Calculated properties

1. ordered Mg0.25Hg0.75S in C2/m, #12: hybrid DFT (HSE06) mean distance from the S site to its first shell of neighbours 2.776 Å
2. Al2TaPO8 in Cmmm, #65, P = 6 GPa: DFT (r2SCAN) computed smallest direct gap 1.932 eV
3. delafossite copper indium oxide, -1.5% axial strain in the [1-100] direction: DFT (LDA) lowest optical phonon at the zone centre (negative if imaginary) 118.2 cm⁻¹
4. Ba2GeF8 in C2/m: DFT (r2SCAN) formation energy -3.6 eV/atom
5. ordered MoReS3.5Te0.5 in Pm, #6: rVV10 volume 19 Å³/atom
6. K4ThSe4 in C2/m: HSE03 computed band gap 2.5 eV
7. RbAlBiH in P3m1, #156: DFT-PBEsol volume 27 Å³/atom
8. lead metaantimonate (PbSb2O6) in P-31m, #162, -0.75% axial strain in the [1-100] direction: HSE06@PBE computed band gap 3.1 eV [experiment: unstrained PbSb2O6 (P-31m): band gap 3.54 eV (powder, UV-vis diffuse reflectance)]
9. SrTiH4 in R-3m, #166: hybrid DFT (HSE06) volume 11 Å³/atom
10. chloranil (C6Cl4O2): HLE16 computed band gap 1.6 eV
11. C24H22N2O4 in P-1, at 1.5 GPa: r²SCAN+D3(BJ) (remark: without LO-TO splitting) highest zone-center phonon 3261 cm-1
12. double perovskite strontium aluminum niobate: GLLB-SC electron effective mass 1.16 m_e
13. Sr2Pt6Si in C2/m: DFT-PBEsol density of states within about 0.2 eV of the Fermi level 0.337 states/eV per atom, shear modulus (Hill average) 55.29 GPa, Young's modulus (Hill average) 147.8 GPa, Poisson's ratio (Hill average) 0.337, longitudinal speed of sound in a polycrystal 4.013 km/s, transverse speed of sound in a polycrystal 1.992 km/s
14. ZnV2O4 in I41/amd, at 4 GPa: BEEF-vdW density of states within about 0.4 eV of the Fermi level 0.575 states/eV per atom, largest spin moment on one atom 1.601 μB [experiment: ZnV2O4 (I41/amd) at ambient pressure: ordered moment 0.65 μB (for V, 1.8 K, neutron powder diffraction)]
15. NaCl-type gallium telluride, P = 6 GPa: WC density of states within about 0.2 eV of the Fermi level 0.358 states/eV per atom, mean Fermi velocity 12.54 10⁵ m/s
16. CrRh3 in Pm-3m, #221: PBEsol+DMFT largest lasting moment of a d shell in the paramagnet 1.630 μB, largest instantaneous moment of a d shell 2.623 μB, mass enhancement of the quasiparticles 2.418